DFT results

Task: estimate the r2SCAN+D3(BJ) result for Gd2In2SSe5 (Cm).
Answer: hole mass (harmonic mean over directions) 0.449 m_e, shear modulus (Hill average) 16.55 GPa, Young's modulus (Hill average) 42.96 GPa, largest spin moment on one atom 7.013 μB and Poisson's ratio (Hill average) 0.297

Task: estimate the r²SCAN result for Ba2Mg3O5 (Immm).
Answer: formation energy -2.74 eV per atom

Task: estimate the HISS result for AuNTi3 (Pm-3m) (+3% biaxial strain in the (001) plane, other dimensions held) (remark: doubtful).
Answer: mean in-plane stress, positive in tension 8.331 GPa

Task: estimate the PET-MAD-S 1.6 (machine-learned potential) result for BeO (P42/mnm) (+1% uniaxial strain along [110]).
Answer: volume 7.1 Å³ per atom
When unstrained BeO (P42/mnm) is measured, the volume is 6.97 Å³/atom (diffraction).

Q: What does HSE06 give for Al2InP2Sb (I-4m2) (at 2 GPa)?
A: The calculated smallest direct gap is 1.695 eV.

Q: What does HSE06 give for Ta5Zr (Cmmm) (on the lattice of Ta5Nb) (remark: without LO-TO splitting)?
A: The highest zone-center phonon frequency is 187 cm⁻¹.

Q: What does MS-B86bl give for Ga2GdIr2 (I4/mmm)?
A: The net magnetic moment is 1.44 μB per atom.

Task: estimate the HSE12 result for Ga2S2Se2Sr (Cccm).
Answer: transverse speed of sound in a polycrystal 2.271 km/s and elastic Debye temperature 254.5 K

Task: estimate the optPBE-vdW result for Be5Ti (P6/mmm).
Answer: bulk modulus 124 GPa

Task: estimate the PET-OMat-S (machine-learned potential) result for TaAgCo2 (P4/mmm).
Answer: volume 14.1 Å³ per atom

Q: What does PBEsol give for CdF6LiRb (P312)?
A: The volume is 16.9 Å³ per atom.

Q: What does PET-MAD-S 1.6 (machine-learned potential) give for W3NbRh2 (Fmm2) (remark: without LO-TO splitting)?
A: The highest zone-center phonon frequency is 335 cm⁻¹.